{"compound": "C13H9NSe", "space_group": "P212121", "system": "under an applied pressure of 4 GPa", "method": "MACE-MPA-0+D3(BJ) (machine-learned potential)", "remark": "without LO-TO splitting", "highest phonon wavenumber at q = 0 (without LO–TO splitting) [cm⁻¹]": 3211}
{"compound": "MgS6SeZn6", "space_group": "R3m", "system": "ε_biax = +1% in the (0001) plane", "method": "DFT-HSE06", "computed minimum direct band gap [eV]": 2.789}
{"compound": "C3Ge3Si4", "space_group": "Cm", "system": "ε_biax = +1.5% in the (100) plane", "method": "GFN1-xTB (tight binding)", "computed minimum direct band gap [eV]": 0.265}
{"compound": "Ni2Pt7", "space_group": "P-31m", "system": "antiferromagnetic order between adjacent (11-20) planes", "method": "MS-PBEl", "magnetic moment [Bohr magnetons per atom]": 0.0}
{"compound": "CaLaZn", "space_group": "I4mm", "method": "MACE-MPA-0 (machine-learned potential)", "B0 [GPa]": 30}
{"compound": "BaBiBrCa", "space_group": "R-3m", "system": "same cell size and shape as BaCaSbBr", "method": "DFT-PBEsol", "computed band-gap energy [eV]": 1.8}
{"compound": "HfMn4Zr", "space_group": "F-43m", "system": "AFM ↑↑↓↓", "method": "DFT-r2SCAN", "remark": "doubtful", "average volume per atom [Å^3/atom]": 16}
{"compound": "FePd5Sb", "space_group": "P4/mmm", "method": "HSEsol", "average DOS within approximately ±0.4 eV of the Fermi level [states/eV per atom]": 0.197, "max. atomic spin moment ms [μB]": 3.936}
{"compound": "FeNiSe", "space_group": "P-3m1", "method": "SOGGA", "remark": "doubtful: it includes the strain energy of another functional's geometry", "formation energy from the elements [eV atom⁻¹]": -0.1}
{"compound": "HfN4TiZr2", "space_group": "C2", "method": "r2SCAN+SOC", "average DOS within approximately ±0.4 eV of the Fermi level [states/eV per atom]": 0.353}
{"compound": "H3Y", "space_group": "Pmmn", "measured": "H3Y (P-3c1): volume = 9.57 Å³/atom (diffraction)", "method": "DFT-PBEsol", "average volume per atom [Å^3/atom]": 9}
{"compound": "Al5Co2Ti", "space_group": "P2/m", "method": "rMS-RPBEl", "computed band-gap energy [eV]": 0.0}
{"compound": "CoMn14V", "space_group": "P4/mmm", "method": "DFT-PBEsol", "formation energy from the elements [eV atom⁻¹]": 0.0}
{"compound": "Co3LuPu4", "space_group": "I4/mcm", "method": "BEEF-vdW", "remark": "doubtful", "average volume per atom [Å^3/atom]": 21}
{"compound": "AgCo2Cu4Ti", "space_group": "Pmm2", "method": "MACE-MPA-0 (machine-learned potential)", "formation energy from the elements [eV atom⁻¹]": 0.1}
{"compound": "InGa4P4Sb", "space_group": "R3m", "method": "PET-OMAD-S (machine-learned potential)", "average volume per atom [Å^3/atom]": 23}
{"compound": "Al2InN2Sb", "space_group": "P3m1", "method": "PET-OMAD-S (machine-learned potential)", "remark": "without LO-TO splitting", "highest phonon wavenumber at q = 0 (without LO–TO splitting) [cm⁻¹]": 667}
{"compound": "Na3P", "space_group": "Pm-3m", "measured": "Na3P (hexagonal Na3As-type, P63/mmc): bulk modulus = 26.5 GPa (powder, 300 K, XRD pressure-volume data)", "method": "DFT-HSE06", "B0 [GPa]": 14}
{"compound": "ZnHg4S4Se", "space_group": "P1", "method": "PET-OMat-S (machine-learned potential)", "B0 [GPa]": 50}
{"compound": "CoPt3", "space_group": "Pm-3m", "system": "+1.5% strain along the [110] axis, no transverse cell relaxation", "method": "DFT-r2SCAN", "average nearest-neighbor distance ⟨dNN⟩ [angstrom]": 2.738, "shortest Co–X distance (X in the first shell) [angstrom]": 2.738, "maximum distance from Co to its first-shell neighbors [angstrom]": 2.779}
{"compound": "Ag3H2S", "space_group": "Immm", "method": "DFT-PBEsol", "average DOS within approximately ±0.2 eV of the Fermi level [states/eV per atom]": 0.133}
{"compound": "IrRu", "space_group": "P-3m1", "system": "ε_biax = -2% in the (0001) plane", "method": "DFT-PBEsol", "Fermi velocity averaged over the Fermi surface [10⁵ m/s]": 5.341, "strain energy per atom [meV atom⁻¹]": 26.84, "average of the two in-plane principal stresses (tension taken as positive) [GPa]": -16.30}
{"compound": "AuCuGe2Sr", "space_group": "I-4m2", "method": "vdW-DF-cx", "computed band-gap energy [eV]": 0.0}
{"compound": "Li2CsAsI6", "space_group": "R-3", "method": "DFT (LDA)", "remark": "doubtful: it includes the strain energy of another functional's geometry", "formation energy from the elements [eV atom⁻¹]": -1.2}